DFT results

Bi3LiO8V2 [Cm] by PBE+U → cell length a 11.41 Å, unit-cell parameter b 6.640 Å, c-axis length 6.798 Å, lattice angle β of the conventional cell 123.7 degrees
HfMoCN [P-6] by r²SCAN → ΔEf -0.78 eV/atom
O4TiW [Cmmm], under uniaxial strain of -1% in the [100] direction by PBEsol → DOS within ~0.2 eV of EF 0.609 states/eV per atom
K3Cl2Br [P-3m1], +2% biaxial strain in the (0001) plane by PBE → lowest Γ-point phonon frequency excluding acoustic modes (imaginary reported as negative) 75.44 cm^-1
ordered Sn0.5Si0.5O2 [P2] by HSE06@PBE → theoretical smallest valence-to-conduction band gap at the same k-point 4.559 eV
MoSe8TiW2 [Pmm2], pressurized to 1.5 GPa by r2SCAN+D3(BJ) → maximum first-shell W–neighbour separation r_max 2.529 Å, volume change -3.038 %
Mn3Al [I4/mmm] by PBEsol → ΔEf -0.10 eV/atom
ordered Si0.5Ge0.5 [P6_3/mmc] by r²SCAN → polycrystalline longitudinal elastic wave velocity vl 5.154 km s⁻¹, shear sound speed (polycrystalline) 2.640 km s⁻¹, elastic Debye temperature θD 336.8 K
CdF2 [P4_2/mnm] by PET-OMat-S (machine-learned potential) → V/N 16.2 Å³ per atom; vs lab value: CdF2 (Fm-3m): volume 13.03 Å³/atom (diffraction)
FeMo7 [Im-3m] by PBEsol → V/N 14.8 Å³ per atom
Al2GaIn2Sb5 [R3m], uniaxially strained by +1% along [1-100], zero transverse strain by PBE → ⟨dNN⟩ 2.735 Å, distance from gallium to the closest atom in its first coordination shell 2.696 Å, maximum first-shell Ga–neighbour separation r_max 2.758 Å
AuB2C2Li [P-3m1] by PBE (remark: doubtful: it includes the strain energy of another functional's geometry) → ΔEf 0.01 eV/atom
corundum-type In2O3 [R-3c] by PBE → V/N 13.5 Å³ per atom; vs lab value: volume 12.61 Å³/atom (diffraction)
HfC [P63mc] by PBEsol → crystallographic density Dx 11.04 g cm⁻³, ⟨dNN⟩ 2.182 Å, cell length a 3.781 Å, c-axis length 9.253 Å, mean distance d_avg of the 4 nearest atoms from the Hf site 2.208 Å; vs lab value: HfC (rock salt, Fm-3m): density 12.67 g/cm³ (theoretical density)
CoF4Mn [Cmmm] by PET-OMat-S (machine-learned potential) (remark: without LO-TO splitting) → highest phonon wavenumber at q = 0 (without LO–TO splitting) 470 cm^-1
NbSi4Ti [F222], under uniaxial strain of +1.5% in the [001] direction by PBE → DOS within ~0.2 eV of EF 0.269 states/eV per atom
Gd3GeRhSi [Pnma] by PBE+U → V/N 23.7 Å³ per atom
Ge4PdRuTi2 [Pm] by PBE → V/N 16.7 Å³ per atom
hexagonal CdTe, -1% (0001) biaxial strain by SevenNet-0 (machine-learned potential) → E(ε) − E(0) 1.287 meV/atom, average in-plane stress (tensile positive) -0.565 GPa
BiO6Pb2Ta [Pmm2] by PBE → conduction-band effective mass 0.54 m_0
B2N6Sc3Y [Cm], -2% (100) biaxial strain by PBEsol → maximum first-shell B–neighbour separation r_max 1.355 Å, out-of-plane strain normal to (100) 1.384 %
BiPSe4 [Cmcm] by r²SCAN → directional harmonic mean hole mass ⟨1/mh*⟩⁻¹ 0.900 m_0
BiInPt2Y [P4/nmm] by PBEsol (remark: without LO-TO splitting) → highest phonon wavenumber at q = 0 (without LO–TO splitting) 220 cm^-1
Mg2Pt [Fm-3m] by optB88-vdW → ΔEf -0.73 eV/atom; vs lab value: Mg2Pt (I4/mcm): formation enthalpy -195.6 kJ/mol (powder, 298 K, solution calorimetry in tin)